DFT results

[PBEsol] IrB3 in P6_3/mmc: V/N = 8 Å³/atom
[HSE06] HfTaCrN3 in C2/m (remark: doubtful): V/N = 11 Å³/atom
[MACE-MPA-0 (machine-learned potential)] Pt3Pd in P63/mmc: V/N = 16 Å³/atom
[PBEsol] TiNb5CoNi5 in Imm2: V/N = 14 Å³/atom
[r²SCAN] TaCo4Al5 in P4/mmm: V/N = 12 Å³/atom
[r2SCAN+D3(BJ)] GeSbSe in C2/m: V/N = 28 Å³/atom
[r2SCAN+D3(BJ)] YPdZn in P-62m: V/N = 19 Å³/atom
[r²SCAN] Hf6Re2WPt3 in Cmmm: V/N = 18 Å³/atom
[PBEsol] LaY2Ga3N6 in C2: V/N = 14 Å³/atom
[r²SCAN] Pt2B in Pnnm: V/N = 13 Å³/atom
[PBEsol] FeCo3Ga2 in P4/mmm: V/N = 11 Å³/atom
[LDA] MgAlGaO4 in Imma: V/N = 10 Å³/atom
[PET-OMAD-S (machine-learned potential)] Mg3La3Ir2Au in P-62m: V/N = 23 Å³/atom
[PBEsol] Mg3RhPt2In3 in P-62m: V/N = 18 Å³/atom
[MACE-MPA-0 (machine-learned potential)] Ni2Si in P4/nmm: V/N = 12 Å³/atom; vs observed: Ni2Si (P63/mmc): volume = 10.51 Å³/atom (diffraction)
[PET-OMat-S (machine-learned potential)] NiAl2Ru2 in P4/m: V/N = 13 Å³/atom
[MACE-MPA-0 (machine-learned potential)] YSc2WHf3N8 in C2/m: V/N = 12 Å³/atom
[MACE-MPA-0 (machine-learned potential)] NiPtSi4 in P4/mmm: V/N = 15 Å³/atom
[PBEsol] Li4SeO5 in C2/c: V/N = 10 Å³/atom
[LDA] Mg2TeS in Cm: V/N = 27 Å³/atom
[r²SCAN] TaNb3Ru in Cm: V/N = 17 Å³/atom
[PBEsol] tetragonal perovskite SrSnO3: V/N = 13 Å³/atom; vs observed: SrSnO3 (Pnma): volume = 13.13 Å³/atom (diffraction)
[r²SCAN] TaSiC2 in P1: V/N = 12 Å³/atom
[r2SCAN+rVV10] GaAl4AsSb4 in Imm2: V/N = 28 Å³/atom